{"compound": "ThZr₃O₈", "space_group": "P4̄2m", "method": "G0W0@r2SCAN, with spin-orbit coupling where it matters, averaged at 300 K, over all directions", "direction-averaged hole mass from G0W0 [m_e]": 1.83}
{"compound": "kesterite Ag₂ZnSnS₄", "system": "temperature: 300", "method": "GGA-PBEsol", "lattice thermal conductivity along the most conductive direction at 300 K from the Boltzmann transport equation with PBEsol [W/mK]": 1.26, "orientation-averaged κph at 300 K with all elements monoisotopic, from PBEsol Boltzmann transport [W/mK]": 1.23, "four-phonon scattering fraction for heat-carrying phonons at 300 K (BTE, PBEsol) [%]": 35.9, "Λ50 (PBEsol phonon BTE, 300 K) [nm]": 25.1, "PBEsol lattice thermal conductivity κa at T = 300 K from the Peierls–Boltzmann equation [W/mK]": 1.26, "κL along b at 300 K (BTE, PBEsol) [W/mK]": 1.26}
{"compound": "Cs₆Ta₅ReOCl₄F₃₀", "space_group": "P1", "method": "HSE", "calculated Eg [eV]": 2.79}
{"compound": "Ba₃Y₄O₉", "space_group": "P6₃22", "method": "r²SCAN", "volume [Å³ per atom]": 17.1}
{"compound": "BiReO4", "space_group": "Cmcm", "system": "(111) surface", "method": "r²SCAN", "surface energy per unit area [J m⁻²]": 0.93}
{"compound": "inverse spinel MgIn₂O₄", "space_group": "Imma", "method": "r²SCAN", "ΔHf [eV atom⁻¹]": -2.14}
{"compound": "LiTiOF₃", "space_group": "Pc", "system": "gap: HSE06, wavelength: 546, thickness: 500", "method": "r2SCAN with independent particles and HSE06's gap, at 546 nm", "index of refraction at λ = 546 nm (if hν is below the direct bandgap)": 1.81, "optical birefringence at λ = 546 nm (provided ħω is below the direct bandgap)": 0.246}
{"compound": "ZnGa₂GeP₄", "space_group": "I4̄2m", "method": "HSE06 with spin-orbit coupling where it matters, over all directions", "conduction-band effective mass [m_e]": 0.54}
{"compound": "FeCo₂Si₆", "space_group": "I4/mmm", "system": "(105)-oriented surface", "method": "r²SCAN", "surface energy per unit area [J m⁻²]": 1.90}
{"compound": "Pt₂VO₆", "space_group": "P2/m", "method": "r2SCAN+U", "calculated Eg [eV]": 0.33}
{"compound": "GdYH₂O₂", "space_group": "P4̄m2", "method": "r²SCAN", "largest local moment [μ_B]": 6.86, "Js [T]": 0.00, "min(E_non-FM) − EFM [meV per magnetic atom]": -3}
{"compound": "Hf₄Si₃AsTe₄", "space_group": "Pmm2", "method": "r²SCAN", "bulk resistivity at room temperature [μΩ·cm]": 17.9}
{"compound": "Ta₂MoO₆", "space_group": "P4₂/mnm", "method": "r²SCAN", "min. optical phonon freq. [cm⁻¹]": -63}
{"compound": "ZrIr", "space_group": "Cmcm", "method": "r²SCAN", "volume [Å³ per atom]": 18.3, "experiment": "ZrIr (Pm-3m): volume 18.26 Å³/atom (diffraction)"}
{"compound": "TlPb₆BiNiSi₆O₂₁", "space_group": "P1̄", "method": "r²SCAN", "ΔHf [eV atom⁻¹]": -2.15}
{"compound": "CdSnI₆", "space_group": "R3", "system": "(011̄5)-oriented surface", "method": "r2SCAN+rVV10", "remark": "may be polar", "surface energy per unit area [J m⁻²]": 0.24}